We ran GGA-PBE on Th2S3-type Ti₂O₃ and found that its a-axis lattice constant is 7.876 Å, its lattice constant b is 2.850 Å, its unit-cell parameter c is 8.196 Å, its mass per unit volume is 5.189 g/cc, its mean nearest-neighbour (NN) spacing is 2.052 Å and its shortest interatomic distance is 1.999 Å. As measured, it has a = 7.825, b = 2.851, c = 8.097 Å (powder, X-ray diffraction, on the paper's own axes). As measured, Ti2O3 (corundum type, R-3c) has a density of 4486 kg/m³.

When the (110) face of diamond cubic Si [Fd3̄m, #227] (slab thickness 9.7 Å, H-passivated) is calculated with LDA, the electron affinity χ is 3.66 eV.

We ran r²SCAN on LiRh₂As [Fm3̄m, #225] and found that its a-axis lattice constant is 5.884 Å, its mass per unit volume is 9.380 g/cc, its mean nearest-neighbour (NN) spacing is 2.548 Å and its shortest interatomic distance is 2.548 Å.

When rock-salt LaSe is calculated with GGA-PBE, the average DOS within approximately ±0.4 eV of the Fermi level is 0.607 states/eV per atom.

When the point defect In_Zn in MgZnO₂ [P4/mmm, #123] (x_In = 25%) is calculated with RPBE, the theoretical largest energy gap near the Fermi level is 0.751 eV and the theoretical E_LUMO − E_HOMO is 0.000 eV. As measured, Mg0.5Zn0.5O (alloy) has a band gap of 4.5 eV (film).

When the (112̄0) face of MgSnN₂ [P6̄m2, #187] (5.6-Å-thick slab) is calculated with WC (remark: doubtful), the work function is 4.67 eV.

We ran LDA on NbW2CN2 [P-6m2] and found that its formation energy is -0.85 eV atom⁻¹.

When a film, in (100) orientation, of Fe₂Co₄Ni (approximately 10 Å thick, indexed in the unit cell of the ordered structure) is calculated with r²SCAN, the net magnetic moment μ is 1.96 μB/atom.

When the neutral point defect Nᵢ in BN [P6̄m2, #187] (36-atom supercell) is calculated with LDA, the M_tot per cell is 0.998 Bohr magnetons and the highest spin magnetic moment among all atomic sites is 0.195 Bohr magnetons.

We ran r²SCAN on GaAl3Sb2As2 [Pm] and found that its theoretical VBM–CBM gap is 0.69 eV.

We ran SevenNet-l3i5+D3(BJ) (machine-learned potential) on an isolated sheet of MnBi₂Te₄ [R3̄m, #166] (2 ML) and found that its cleaving energy is 0.46 J/m^2.

When the (100) surface of Al5P4As [I-4] (17.6 Å film) is calculated with revPBE, the electron affinity χ is 4.45 eV.

We ran LDA on gray As and found that its second-order elastic constant C44 is 57.16 GPa. When it is measured, the C44 is 22.6 GPa (α-As).

When an isolated sheet of MoSe₂ is calculated with PW91, the theoretical largest energy gap near the Fermi level is 1.424 eV and the theoretical E_LUMO − E_HOMO is 1.424 eV.

When Cs₂PbSnI₅Br [Pmmm, #47] is calculated with revPBE+D3(BJ) (remark: doubtful: the cell and its end members may not have kept one structure), the ΔH_mix relative to Cs₂PbSnBr₆ (P4/mmm) and Cs₂PbSnI₆ (P4/mmm) is 14.86 meV/atom.

We ran r²SCAN on Zr substituting for In in InAlN2 [I-42d] (1 in 8) and found that its energy of substitution is -1.94 eV.